Calculated properties

## TiCoNiZn (I-4m2), point defect Mn_Co, 1 in 8
HSE results
energy of substitution: 1.82 eV

## EuAg4In8 (C2/m), point defect Li_Ag, 1 in 8
HSEsol results
electronic density of states near the Fermi level (within about 0.4 eV): 0.283 states/eV per atom
spin polarization near EF: 0.55 %
total magnetic moment per cell: 14.2 Bohr magnetons
largest atomic spin magnetic moment: 7.019 Bohr magnetons

## α-RbN3 (I4/mcm)
r²SCAN results
compression modulus: 23 GPa
measured: bulk modulus 18.4 GPa (295 K, in-situ high-pressure X-ray diffraction)

## Ti2WSi2, thin (101)-oriented layer, about 11 Å thick (on the ordered crystal's own axes)
SOGGA results
electronic density of states near the Fermi level (within about 0.2 eV): 0.558 states/eV per atom

## Hf2NbCN2 (I4mm)
r²SCAN results
a: 3.196 Å
c-axis length: 13.62 Å

## In5P3S3 (Pm), Zn substituting for In (next to 1 P and 3 S), 1 in 15
PET-OMat-S (machine-learned potential) results
energy of substitution: 0.51 eV

## B19 MoPt, (110) face, 4.6 Å film
HSE results
workfunction: 4.80 eV

## MgZn2HgSTe3 (Amm2)
PET-MAD-S 1.6 (machine-learned potential) results
formation energy from the elements: -0.63 eV/atom

## W2Mo3S6Se4 (Cm)
rev-vdW-DF2 results
mh* (harmonic average over directions): 0.832 m₀

## ZrAg2In (Fm-3m), (110) face, 7.1 Å film
BEEF-vdW results
workfunction: 4.52 eV

## HfTa2Nb3N6 (P-6m2), point defect S_N (next to 6 Nb), 1 in 24
r²SCAN results
energy of substitution: 3.21 eV

## HfMoGe (Pnma), (001) face, 12.4 Å film
r2SCAN+SOC results
electronic density of states near the Fermi level (within about 0.2 eV): 0.508 states/eV per atom

## Sn2Si7C (R3m)
r²SCAN results
calculated Eg: 0.00 eV

## MoCr4Pt (F-43m), point defect Mn_Cr, 1 in 16
LAK results
remark: doubtful: it includes the strain energy of another functional's geometry
energy of substitution: 0.14 eV

## Ba2ScBiO6 (R-3), neutral point defect Li_i, 30-atom cell
GGA-PBEsol results
maximum host-atom displacement Δr_max: 0.411 Å

## BaScP (P4/nmm), (101) surface, 7.8 Å film
GGA-PBEsol results
calculated Eg: 0.00 eV

## Lu4SO7 (Cm)
r²SCAN results
volume: 13.3 A^3/atom

## NiAs-type TiSe (P6_3/mmc), point defect Cr_Ti, 1 in 18
r²SCAN results
remark: doubtful
total magnetic moment per cell: 0.951 Bohr magnetons

## Ta2W3C5 (Amm2), neutral point defect V_Ta, 30-atom cell, from the pure elements
r2SCAN+D3(BJ) results
remark: doubtful: it includes the strain energy of another functional's geometry
ΔEf: 5.70 eV

## Ca2Pt4SnSi3 (P-4m2)
r²SCAN results
a: 4.281 Å
c-axis length: 10.13 Å

## Ca4RhPd3 (P4/mmm), neutral point defect Rh_Pd (site 2 of 3), 32-atom cell, from the pure elements
SevenNet-l3i5 (machine-learned potential) results
ΔEf: 0.45 eV

## Zr4ZnInC2 (P-6m2)
PET-OMat-S (machine-learned potential) results
remark: without LO-TO splitting
maximum zone-center phonon frequency (no LO-TO splitting): 553 cm^-1

## HfAgZn (P4/nmm)
r²SCAN results
volume: 17.7 A^3/atom

## YZnGeN3 (Cc), neutral N vacancy (next to 1 Ge, 2 Y and 1 Zn), 36-atom cell
DFT-LDA results
total magnetic moment per cell: 1 Bohr magnetons
largest atomic spin magnetic moment: 0.288 Bohr magnetons